According to GGA-PBEsol, B2 ZnY has an average volume per atom of 22 A^3/atom. Experimentally, ZnY (Pm-3m) has a volume of 22.56 Å³/atom (diffraction). According to PET-OMAD-S (machine-learned potential), Ti2LaNaO6 in I-42m, tetragonal (pressure: 4 GPa) has an average volume per atom of 11 A^3/atom. At the WC level, ilmenite CdTiO3 in R-3 shows an average volume per atom of 12 A^3/atom. In experiments on it, the volume is 11.85 Å³/atom (diffraction). According to GGA-PBEsol, VTiHf2O8 in Cm, monoclinic (ε_biax = +2% in the (100) plane) has an average volume per atom of 13 A^3/atom.